PBEsol run on rhombohedral Sn₄S₇Te (R3m), Bi dopant on a Sn site (next to 6 S), 1 in every 8 substituted finished: unit-cell parameter a = 7.487 Å, c-axis lattice parameter = 18.29 Å, doped-site bond distance d_avg, averaged over the 6 nearest neighbours = 2.777 Å, relative change in mean atomic volume = 1.385 %
PBEsol run on orthorhombic Ga₄P₃As (Amm2) finished: unit-cell parameter a = 3.883 Å, length of lattice vector b = 7.767 Å, c-axis lattice parameter = 10.98 Å, volumetric mass density = 4.481 g/cm³, average nearest-neighbor distance ⟨d_NN⟩ = 2.364 Å, avg. distance from Ga to its 4 NNs = 2.378 Å
PBEsol run on SnSi2Ge3 (I-4m2), Ga substituting for Si, under +1% of biaxial strain in the (001) plane, 10% Ga finished: unit-cell parameter a = 4.085 Å, c-axis lattice parameter = 17.10 Å, doped-site bond distance d_avg, averaged over the 4 nearest neighbours = 2.467 Å, relative change in mean atomic volume = 0.173 %
PBE run on CsCl-type CoSi (Pm-3m) finished: unit-cell parameter a = 2.785 Å
PBEsol run on trigonal TiSiC₂ (P3m1), Ta dopant on a Ti site (site 1 of 3), 1 in every 9 substituted finished: unit-cell parameter a = 3.188 Å, c-axis lattice parameter = 15.88 Å, doped-site bond distance d_avg, averaged over the 4 nearest neighbours = 2.023 Å, relative change in mean atomic volume = 0.525 %
PBEsol run on Ru3Co2NiAl6 (P-3m1) finished: unit-cell parameter a = 4.113 Å, c-axis lattice parameter = 10.07 Å, volumetric mass density = 7.219 g/cm³, average nearest-neighbor distance ⟨d_NN⟩ = 2.495 Å, shortest interatomic distance d_min = 2.476 Å
PBE run on HfZrN2 (P4/mmm), V substituting for Hf, 1 in 8 finished: unit-cell parameter a = 3.220 Å, c-axis lattice parameter = 4.554 Å, doped-site bond distance d_avg, averaged over the 6 nearest neighbours = 2.265 Å, relative change in mean atomic volume = -1.034 %
PBE run on orthorhombic WTi₉Ge₆ (Amm2), Al dopant on a Ge site (site 2 of 4), 1 in every 12 substituted finished: unit-cell parameter a = 5.184 Å, length of lattice vector b = 12.96 Å, c-axis lattice parameter = 7.670 Å, doped-site bond distance d_avg, averaged over the 11 nearest neighbours = 2.753 Å, relative change in mean atomic volume = 0.306 %
r²SCAN+D3(BJ) run on 1T-HfSe₂, Bi dopant on a Se site, 1 in every 18 substituted finished: unit-cell parameter a = 3.747 Å, c-axis lattice parameter = 6.284 Å, doped-site bond distance d_avg, averaged over the 3 nearest neighbours = 2.991 Å, relative change in mean atomic volume = 0.929 %
r²SCAN+rVV10 run on molybdenite (MoS₂) (P6₃/mmc) finished: unit-cell parameter a = 3.173 Å, c-axis lattice parameter = 12.44 Å; vs observed: a = 3.16, c = 12.32 Å (molybdenite type (C7))
PBEsol run on pyrite-type PdSe₂ finished: unit-cell parameter a = 6.155 Å
PBE run on trigonal HfAl₂CdO₆ (P-3m1), Cu dopant on a Cd site, 1 in every 4 substituted finished: unit-cell parameter a = 3.383 Å, c-axis lattice parameter = 11.39 Å, doped-site bond distance d_avg, averaged over the 6 nearest neighbours = 2.188 Å, relative change in mean atomic volume = -1.802 %
PBEsol run on Ru, (10-10)-oriented film, ca. 12 Å thick finished: unit-cell parameter a = 2.688 Å, length of lattice vector b = 4.249 Å, average nearest-neighbor distance ⟨d_NN⟩ = 2.609 Å, vertical distance between the top and bottom atoms = 9.889 Å
r2SCAN run on monoclinic Ge₃Si (P2/m), P dopant on a Ge site (next to 3 Ge and 1 Si), 1 in every 24 substituted finished: unit-cell parameter a = 6.504 Å, length of lattice vector b = 3.944 Å, c-axis lattice parameter = 6.846 Å, doped-site bond distance d_avg, averaged over the 4 nearest neighbours = 2.387 Å, relative change in mean atomic volume = -0.414 %
PBEsol run on tetragonal ZrCo₂Si₂ (I4/mmm) finished: unit-cell parameter a = 3.702 Å, c-axis lattice parameter = 9.582 Å, volumetric mass density = 6.707 g/cm³, average nearest-neighbor distance ⟨d_NN⟩ = 2.349 Å, shortest interatomic distance d_min = 2.219 Å
PBEsol run on CuInSe2 (P-4m2) finished: unit-cell parameter a = 4.098 Å, c-axis lattice parameter = 5.737 Å, volumetric mass density = 5.798 g/cm³, average nearest-neighbor distance ⟨d_NN⟩ = 2.451 Å, avg. distance from In to its 4 NNs = 2.616 Å; vs observed: CuInSe2 (chalcopyrite, I-42d): density = 5.77 g/cm³
r2SCAN run on orthorhombic ZrHf₃N₄ (Pmmm), C dopant on a N site (site 1 of 3), 6.25% C doping finished: unit-cell parameter a = 3.206 Å, length of lattice vector b = 4.536 Å, c-axis lattice parameter = 6.432 Å, doped-site bond distance d_avg, averaged over the 6 nearest neighbours = 2.250 Å, relative change in mean atomic volume = 0.519 %
PBEsol run on orthorhombic RbO (Immm) finished: unit-cell parameter a = 4.166 Å, length of lattice vector b = 5.932 Å, c-axis lattice parameter = 7.020 Å, volumetric mass density = 3.885 g/cm³, average nearest-neighbor distance ⟨d_NN⟩ = 2.148 Å, avg. distance from Rb to its 6 NNs = 2.815 Å; vs observed: a = 4.201 Å (experimental cell quoted from Crystal Structures 1, on the paper's own axes), density = 3.8 g/cm³
PBEsol run on monoclinic AlGaN₂ (Cm) finished: unit-cell parameter a = 11.55 Å, length of lattice vector b = 3.147 Å, c-axis lattice parameter = 7.457 Å
PBEsol run on cubic NbN finished: unit-cell parameter a = 4.379 Å, volumetric mass density = 8.459 g/cm³, average nearest-neighbor distance ⟨d_NN⟩ = 2.189 Å, avg. distance from Nb to its 6 NNs = 2.189 Å; vs observed: a = 4.37 Å (NaCl type), density = 8.47 g/cm³ (δ, cubic, B1 (rock-salt), calculated from X-ray lattice constants)
PBE run on rhombohedral Pb₂SSe (R-3m), As dopant on a Se site, 1 in every 7 substituted finished: unit-cell parameter a = 4.306 Å, c-axis lattice parameter = 21.09 Å, doped-site bond distance d_avg, averaged over the 6 nearest neighbours = 2.986 Å, relative change in mean atomic volume = -1.224 %
PBEsol run on orthorhombic PtCoSi₂ (Pmn2₁), Ag dopant on a Pt site, 1 in every 8 substituted finished: unit-cell parameter a = 3.424 Å, length of lattice vector b = 5.267 Å, c-axis lattice parameter = 5.868 Å, doped-site bond distance d_avg, averaged over the 10 nearest neighbours = 2.595 Å, relative change in mean atomic volume = 0.414 %
r2SCAN run on monoclinic Al₄InSb₅ (Cm), Sn dopant on a Sb site (site 5 of 5), 1 in every 15 substituted finished: unit-cell parameter a = 7.659 Å, length of lattice vector b = 4.426 Å, c-axis lattice parameter = 18.24 Å, doped-site bond distance d_avg, averaged over the 4 nearest neighbours = 2.683 Å, relative change in mean atomic volume = -0.067 %
PBEsol run on wurtzite CdS (P6₃mc) finished: unit-cell parameter a = 4.130 Å, c-axis lattice parameter = 6.721 Å, volumetric mass density = 4.833 g/cm³, average nearest-neighbor distance ⟨d_NN⟩ = 2.525 Å, shortest interatomic distance d_min = 2.525 Å; vs observed: a = 5.83 Å, density = 4.9 g/cm³